First-principles data

Formula & Symmetry & Method & Result & measured \\
\hline
Bi1 O9 Sm1 W2 & Pnma & PBE0 & unit-cell parameter a 32.526 Å; cell length b 5.673 Å; cell length c 3.999 Å & a = 32.38, b = 5.664, c = 3.996 Å (293 K, diffraction, on the paper's own axes) \\
NdN & Fm-3m & revTPSS & unit-cell parameter a 5.142 Å & a = 5.129 Å (diffraction) \\